With PBEsol, we obtain for vanadium replacing Mg in chalcopyrite MgSiAs₂ (substitution level 1/10) a calculated widest gap near the Fermi level of 0.378 eV and a calculated gap between filled and empty levels of 0.000 eV. Measurements on undoped MgSiAs2 (I-42d) find a band gap of 1.83 eV.
With HSE06, we obtain for the (110) surface of Ba2Ir3O8 (space group C2/m) (5.6 Å film) a density of states within about 0.2 eV of the Fermi level of 0.323 states/eV per atom.